Simulation summary

DFT (r2SCAN) run on InGa2AsP2 in I-4m2 finished: V/N = 22.8 Å³/atom
hybrid DFT (HSE06) run on orthorhombic Cr2PdNi3P3 in Amm2, No. 38 finished: theoretical bandgap energy = 0.00 eV
r2SCAN+rVV10 run on cubic RuAu3 in Pm-3m, No. 221 (remark: doubtful) finished: density of states N(E) averaged over approximately EF ± 0.2 eV = 1.319 states/eV per atom
M06-SX run on B2NP in I-42d, +1% uniaxial strain along [100] finished: theoretical smallest direct gap = 3.286 eV
r2SCANh run on Fr2KBiH2F4 in I4/mmm finished: theoretical bandgap energy = 3.23 eV
DFT-PBEsol run on tetragonal ordered Cd0.5Zn0.5Se in P-4m2, No. 115, under biaxial strain of -1% in the (001) plane (remark: doubtful) finished: εs = 11.8
DD-RSH-CAM+SOC run on Bi2SiO5 in Cmc21, +2.4% shear strain between [001] and [010] finished: theoretical smallest direct gap = 4.671 eV
PET-MAD-S 1.6 (machine-learned potential) run on BaLaCuSe3 in Cmcm, on the lattice of BaYCuSe3 finished: lowest zone-center optical phonon frequency (negative if imaginary) = 44.43 cm-1
DFT (LDA) run on tetragonal Mg3Ti2Ru in P4/mmm, No. 123 finished: density of states N(E) averaged over approximately EF ± 0.2 eV = 0.994 states/eV per atom
SevenNet-l3i5 (machine-learned potential) run on trigonal HfNbGaC in P-3m1, No. 164 finished: second-order elastic constant C44 = 79.92 GPa, Poisson's ratio νH in the Hill approximation = 0.317, polycrystalline longitudinal elastic wave velocity vl = 5.090 km s⁻¹, transverse elastic wave velocity in the polycrystal = 2.636 km s⁻¹, Debye temperature (elastic) = 352.1 K
hybrid DFT (HSE06) run on tetragonal TiZnRhGa in I-4m2, No. 119 finished: theoretical bandgap energy = 0.20 eV
GAM run on Sr2Pd2Au2Si3Ge in C2 finished: formation energy per atom = -0.36 eV per atom
DFT (r2SCAN) run on monoclinic Cu2ZnIn2Se3S2 in Cm, No. 8 finished: mean interatomic distance between sulfur and its 4 nearest neighbouring atoms = 2.371 Å, mean interatomic distance between selenium and its 4 nearest neighbouring atoms = 2.525 Å
r2SCAN+D3(BJ)+SOC run on Cs2ThCl4Br2 in C2/m finished: V/N = 35.0 Å³/atom
DFT (r2SCAN) run on rhombohedral Mo2CrMn3 in R-3m, No. 166 (remark: doubtful: the reference from which the result counts may be unsound) finished: formation energy per atom = 0.26 eV per atom
DFT (r2SCAN) run on trigonal SnTaGe2 in P3m1, No. 156 finished: theoretical bandgap energy = 0.00 eV
r2SCAN+D3(BJ) run on orthorhombic YTiNO2 in I212121, No. 24 finished: V/N = 11.4 Å³/atom
DFT (LDA) run on L10 iron platinum in P4/mmm, No. 123, P = 3 GPa (remark: without LO-TO splitting) finished: ω_max(Γ) = 247 cm-1
DFT (LDA) run on hexagonal Hf2CP in P63/mmc, No. 194 finished: V/N = 14.5 Å³/atom
DFT (r2SCAN) run on MgMnNi4Au2N2 in I4/mmm, -2% biaxial strain in the (100) plane (remark: not the ground state) finished: V/N = 11.5 Å³/atom
DFT (r2SCAN) run on hexagonal Rh (metallic rhodium) in P63/mmc, No. 194, under biaxial strain of +1% in the (0001) plane finished: V/N = 13.9 Å³/atom [experiment: unstrained Rh (Fm-3m): volume 13.75 Å³/atom (diffraction)]
rSCAN run on MgPt6Pd in Fm-3m finished: formation energy per atom = -0.36 eV per atom
DFT (r2SCAN) run on orthorhombic Ga4AlP4As in Imm2, No. 44, under biaxial strain of -1.6% in the (010) plane (remark: without LO-TO splitting) finished: ω_max(Γ) = 466 cm-1
hybrid DFT (HSE06) run on monoclinic Ca2Cd3ZnO6 in C2, No. 5 (remark: doubtful) finished: harmonic average of the effective mass of holes over crystal directions = 1.948 m₀
r2SCAN+SOC run on MgTiZn in P4/nmm, on the lattice of MgHfZn finished: theoretical bandgap energy = 0.00 eV
PET-MAD-S 1.6 (machine-learned potential) run on monoclinic WV2C3 in Cm, No. 8 finished: lowest zone-center optical phonon frequency (negative if imaginary) = 216.3 cm-1
DFT (r2SCAN) run on tetragonal Al4PNSb2 in P-4m2, No. 115 finished: formation energy per atom = -0.31 eV per atom
hybrid DFT (HSE06) run on monoclinic MgCdZn2Se2S2 in C2, No. 5, -2.25% biaxial strain in (001), no Poisson relaxation finished: theoretical smallest direct gap = 2.893 eV, ΔE vs. the undeformed cell = 10.62 meV per atom, mean biaxial stress (tension positive) = -3.354 GPa
hybrid DFT (HSE06) run on BeZnSeTe in R3m, +1.5% uniaxial strain along [1-100] finished: theoretical smallest direct gap = 2.328 eV
PET-OMat-S (machine-learned potential) run on chalcopyrite zinc silicon diphosphide, -0.8% strain applied along the [100] axis finished: direction-averaged lattice contribution to the thermal conductivity at 300 K = 25.80 W/(m K), lattice thermal conductivity κ⊥ (normal to c) at 300 K = 25.59 W/(m K), κph ∥ c at 300 K = 26.22 W/(m K), Tr(κL)/3 at 300 K with zero isotopic mass variance = 26.74 W/(m K)
PET-OMat-S (machine-learned potential) run on tetragonal TiCo3Zn2 in P4/mmm, No. 123 (remark: without LO-TO splitting) finished: ω_max(Γ) = 292 cm-1
DFT-PBEsol run on tetragonal LiSr2NS in P4/mmm, No. 123 (remark: doubtful: the gap is so narrow that the bands may be inverted) finished: harmonic average of the effective mass of holes over crystal directions = 0.739 m₀